Simulation summary

hybrid DFT (HSE06) predicts that defect chalcopyrite CdGa2Te4 has a magnetic moment of 0.00 μB per atom.
vdW-DF-cx predicts that calcium scandium oxide (Ca2ScO3) (Immm) has a magnetic moment of 0.00 μB per atom.
r2SCANh predicts that Ga2GeSe (I-42d) has an ion-clamped dielectric constant of 11.22, a min. optical phonon freq. (Γ point) of 71 cm^-1 and a frequency of the highest optical mode at the Γ point (LO–TO splitting included) of 307 cm^-1.
r2SCAN, static, by perturbation theory gives LiGeF3 (R3m) a largest static nonlinear optical coefficient d for parallel polarisations of 1.61 pm/V and a static Kurtz–Perry effective NLO coefficient d_KP of 1.1367 pm/V.
DFT (r2SCAN) predicts that rubidium copper sulfide (RbCu5S3) (Pmma) has a rigidity modulus of 9 GPa and a Young's modulus of elasticity of 26 GPa.
r2SCAN's bands fitted to HSE06's (with spin-orbit coupling) predicts that Cu2AlBS4 (I-4) has a HSE06 band gap of the underlying bands, including spin–orbit coupling of 2.99 eV.
HSEsol predicts that cesium phosphide (Cs3P2) (C2/c) has a magnetic moment of 0.20 μB per atom.
DFT (r2SCAN) predicts that Ti6Ga2C (P-3m1) has a magnetic moment of 0.00 μB per atom.
r2SCAN with spin-orbit coupling gives CuAlSeS (I212121) a conduction-band-edge spin splitting calculated with r²SCAN of 0.000 meV, a linear-in-k spin-splitting parameter of the conduction band edge from r²SCAN of 0.03 eV Å, a r2SCAN Rashba fraction of the CBM spin texture of 0.00 % and a valley splitting at the valence band maximum (r2SCAN) of 0.000 meV.
DFT (r2SCAN) gives palladium boride (Pd16B3) (C2/c) a magnetic moment of 0.00 μB per atom.
Boltzmann equation in r2SCAN+rVV10 gives ikunolite (Bi4S3) (remark: without scattering by electrons; metallic, and in good metals electrons carry most of the heat; the lattice part leaves out scattering by electrons, so may be too high) a lattice thermal conductivity anisotropy κ_max/κ_min at room temperature (dispersion-corrected r2SCAN) of 4, a lowest directional κ_L at room temperature (r2SCAN, phonon BTE) of 0.53 W/(m K) and a mean κ_lat at room temperature obtained by solving the phonon Boltzmann equation with r2SCAN force constants of 1.58 W/(m K).
DFT (r2SCAN) predicts that Sc4GaO (Cmcm) has a magnetic moment of 0.00 μB per atom.
DFT (r2SCAN) predicts that intermetallic TaNi5Zn2 (I4/mmm) has a formation energy per atom of -0.30 eV/atom.
r2SCAN+rVV10 predicts that intermetallic TaW (Cmmm) has a photon-energy span of the hyperbolic band of 0.00 eV, a CIELAB chroma of 3, a CIELAB L* of 79, an a* (redness/greenness) of 1, a b* (yellowness/blueness) of 3 and a lowest principal plasma energy of 7.76 eV.
DFT (r2SCAN) gives a (103)-oriented surface of molybdenum gallium carbide (Mo5GaC2) (Immm) an electron work function of 4.79 eV.
DFT (r2SCAN) predicts that SrTi(AsO4)2 (C2/m) has a density ρ of 4.13 g/cm³, a decomposition energy ΔE_d (compound minus competing phases) of 14 meV per atom and a cohesive energy per atom of 5.18 eV/atom.
DFT (r2SCAN) gives a (010)-oriented surface of palladium boride (Pd3B) (Pnma) a surface energy per unit area of 1.57 J m⁻².
r2SCAN+U gives manganese iron chromium oxide (Mn2FeCr3O8) (R-3m) a largest atom-resolved magnetic moment of 4.00 μB, a magnetic polarization J of 0.00 T and an energy advantage of parallel spin alignment over the best alternative arrangement of -66 meV per magnetic atom. In the lab, MnFe0.5Cr1.5O4 (alloy, Fd-3m) shows a saturation moment per atom of 0.11 μB.
DFT (r2SCAN) predicts that intermetallic ZrFeCo (Imma) has a bulk elastic modulus of 146 GPa.
DFT (r2SCAN) gives intermetallic Fe11Co5(001) surface (P4/mmm) a surface energy per unit area of 2.88 J m⁻².
anisotropic Eliashberg theory in r2SCAN predicts that InSb2Te4 (R-3m) has a T_c (anisotropic Eliashberg, r2SCAN) of 6.3 K.
isotropic Eliashberg theory in r2SCAN gives nickel silicide (Ni3Si4) (R-3m) a superconducting transition temperature from isotropic Eliashberg theory of 0.7 K.
hybrid DFT (HSE06) predicts that K2MgTe2 (Ibam) has a calculated energy band gap of 3.26 eV.
hybrid DFT (HSE06) predicts that ZnAl2O4 spinel (Fd-3m) has a V/N of 9.4 Å3/atom. Experiment gives it a volume of 9.44 Å³/atom (diffraction).
Boltzmann equation in r2SCAN+rVV10 gives ordered Mg0.5Zn0.5Te (P-4m2) a ratio of coherence conductivity κ_c to total lattice thermal conductivity κ_L at room temperature (BTE with the r2SCAN functional) of 0.00 %, a r2SCAN Boltzmann-transport lattice thermal conductivity anisotropy (highest/lowest direction) at room temperature of 1.16, a lowest directional κ_L at room temperature (r2SCAN, phonon BTE) of 10.71 W/(m K), a r2SCAN BTE mode-averaged phonon linewidth normalized by frequency at room temperature of 0.90 % and a mean κ_lat at room temperature obtained by solving the phonon Boltzmann equation with r2SCAN force constants of 11.86 W/(m K).
DFT (r2SCAN) predicts that the (3-1-24) surface of skutterudite Sn3Ir2Te3 (R-3) has a surface energy per unit area of 0.98 J m⁻².
phonons at Γ and the response to a field (r2SCAN) predicts that gallium tin oxide (Ga4SnO8) (C2/m) has a DC dielectric constant specified in the AMSET settings of 9.7 and an effective polar-mode energy E_po of 71 meV.
DFT (r2SCAN) predicts that intermetallic TiNb4Mo3(102) surface (P4/mmm) has a surface energy per unit area of 2.67 J m⁻².
DFT (r2SCAN) gives platinum germanide (Pt5Ge) (C2/m) a formation energy per atom of -0.20 eV/atom.
DFT (r2SCAN) predicts that K2ZnGeTe4 (I-42m) has a rigidity modulus of 12 GPa and a Young's modulus of elasticity of 30 GPa.
DFT (r2SCAN) gives chromium iron arsenide (CrFeAs2) (Pnnm) a calculated energy band gap of 0.00 eV.
DFT (r2SCAN) gives CaB2C2 (I4/mcm) a formation energy per atom of -0.43 eV/atom.